Simulation summary

Calculations on strontium manganese fluoride (Sr<sub>2</sub>MnF<sub>6</sub>) (P4<sub>2</sub>/mnm) with r2SCAN+U yield a Mn–F nearest-neighbor distance of 2.13 Å and a Sr–F nearest-neighbor distance of 2.39 Å. With r2SCAN meta-GGA, we obtain for Ti<sub>4</sub>Mn<sub>3</sub>Ru intermetallic (P4/mmm) an absorptive part ε<sub>2</sub> of the interband dielectric function averaged from 800 to 2500 nm of 36. Calculations on HfTi2Al (Cmcm) with r2SCAN meta-GGA yield a total magnetic moment per atom of 0.00 μB per atom. With r2SCAN meta-GGA, we obtain for LaZn2Ge (P4/mmm) a reflectance at a wavelength of 450 nm of 61 %, a reflectance at a wavelength of 550 nm of 71 %, a reflectance at a wavelength of 633 nm of 70 % and a reflectance at a wavelength of 650 nm of 70 %. Calculations on Ni<sub>3</sub>Zn<sub>2</sub>SbO<sub>8</sub> (R-3m) with r2SCAN+U yield a bulk modulus of 173 GPa. With r2SCAN meta-GGA, we obtain for CaCo<sub>2</sub>Ga intermetallic (Pmma) a μ<sub>0M</sub> of 0.56 T and a DOS spin polarization at E<sub>F</sub> of -14 %. Calculations on C24H12 (P21/c) with HSE06 hybrid DFT yield a calculated min. direct gap of 3.12 eV and a calculated band gap including spin-orbit coupling of 2.97 eV. As measured, C24H12 (P21/c) has an optical gap of 2.8 eV (film, 100 nm, electron energy-loss spectroscopy). With r2SCAN+rVV10, we obtain for rubidium cadmium gold sulfide (RbCdAuS<sub>2</sub>) (P2/c) an E<sub>form</sub> of -0.83 eV per atom. Calculations on zirconium titanium antimonide (ZrTi<sub>2</sub>Sb) (Cmcm) with r2SCAN meta-GGA yield a Zr 4d PDOS at E<sub>F</sub> (states/eV/Zr atom) of 0.73, a Ti 3d PDOS at E<sub>F</sub> (states/eV/Ti atom) of 0.56, a Sb 5s PDOS at E<sub>F</sub> (states/eV/Sb atom) of 0.003 and a Sb 5p PDOS at E<sub>F</sub> (states/eV/Sb atom) of 0.081. With r2SCAN meta-GGA, we obtain for TaNb<sub>12</sub>Bi<sub>3</sub> intermetallic (Pmmm) a distance between nearest niobium atoms of 2.54 Å, a Ta–Nb nearest-neighbor distance of 2.91 Å and a Nb–Bi nearest-neighbor distance of 2.99 Å. Calculations on Sr<sub>2</sub>PtCuIn<sub>4</sub> intermetallic (Amm2) with r2SCAN meta-GGA yield a ρ × λ (worst axis) of 23.1 ×10⁻¹⁶ Ω m². With r2SCAN shifted to the HSE06 gap, we obtain for Cu2HgSiS4 (Pmn21) a refractive index in the long-wavelength limit of 2.67, a high-frequency dielectric constant of 7.12, a refractive index at 589 nm of 2.93, an optical birefringence (λ → ∞) of 0.104, an optical birefringence at 589 nm of 0.200 and a direct-transition absorption onset at α = 1 × 10⁴ cm⁻¹ of 1.74 eV. With r2SCAN meta-GGA, we obtain for calcium palladium tin germanide (Ca<sub>2</sub>Pd<sub>3</sub>SnGe<sub>4</sub>) (P-4m2) a plasma energy of 4.32 eV, a root mean square (RMS) electron velocity on the Fermi surface of 6.47 ×10⁵ m/s, an electrical resistivity times electron MFP of 18.0 ×10⁻¹⁶ Ω m², an ω<sub>p</sub>,min of 3.41 eV, a Drude plasma energy (maximum over directions) of 4.72 eV and a product of bulk resistivity and mean free path (ρ<sub>0λ</sub>) along the optimal axis of 15.8 ×10⁻¹⁶ Ω m². With r2SCAN meta-GGA, we obtain for TaNb<sub>8</sub> intermetallic (I4/mmm) an electric field gradient V<sub>zz</sub> at Ta of -1.92 ×10²¹ V/m², a η of the EFG at Ta of 0.00, a size of the Ta NMR quadrupolar coupling C<sub>Q</sub> of 147 MHz and a highest zero-field quadrupole resonance frequency of the Ta nuclei of 31.5 MHz. With r2SCAN meta-GGA, we obtain for NiAs-type manganese monoarsenide a density of states at the Fermi energy of 0.40 per eV per atom. With r2SCAN meta-GGA, we obtain for the 121Sb Mössbauer resonance in half-Heusler PtTmSb a δ(Sb) relative to InSb of 1.71 mm/s and a signed quadrupole coupling constant (QCC) of Sb of 0.00 mm/s. Calculations on Ta<sub>4</sub>ZnGa intermetallic (P4/mcc) with r2SCAN meta-GGA yield a real permittivity ε′ at 633 nm of 6.5 and an imaginary permittivity ε″ at 633 nm of 23. With r2SCAN meta-GGA, we obtain for bismuth iron selenide (BiFeSe) (Pbca) an electric field gradient V<sub>zz</sub> at Se of 9.55 ×10²¹ V/m² and a η of the EFG at Se of 0.30. With r2SCAN meta-GGA, we obtain for Ba<sub>3</sub>Se<sub>2</sub>O<sub>6</sub>I<sub>2</sub> (C2/c) a volume per atom of 24.4 Å³ per atom. Calculations on thallium indium protactinium chloride (TlInPaCl<sub>6</sub>) (P-31c) with r2SCAN+rVV10 yield an E<sub>form</sub> of -1.75 eV per atom. Calculations on La<sub>6</sub>Au<sub>2</sub>In intermetallic (Immm) with r2SCAN meta-GGA yield a volume per atom of 32.9 Å³ per atom. Calculations on KRbSiSe<sub>3</sub> (C2/m) with r2SCAN+rVV10 shifted to the HSE06 gap yield a refractive index in the long-wavelength limit of 2.03, a high-frequency dielectric constant of 4.13, a refractive index at 589 nm of 2.11, an optical birefringence (λ → ∞) of 0.110, an optical birefringence at 589 nm of 0.131 and a constringence of 17. Calculations on vanadium technetium oxide (VTc<sub>2</sub>O<sub>9</sub>) (Cmc2<sub>1</sub>) with r2SCAN+rVV10 yield a density-of-states mass m<sub>d</sub>* for holes of 18 m_e, an effective DOS N<sub>v</sub> (T = 300 K) of 1.8e+21 cm⁻³ and a splitting between the top valence band and the next same-spin band of 0.00 eV. Calculations on AlO(OH) (Pmn21) with r2SCAN meta-GGA yield a ΔE<sub>hull</sub> of 26 meV per atom, a cohesive energy of 5.37 eV per atom and a calculated density of 3.53 g/cm^3. In experiments on it, the density is 3.533 g/cm³ (δ).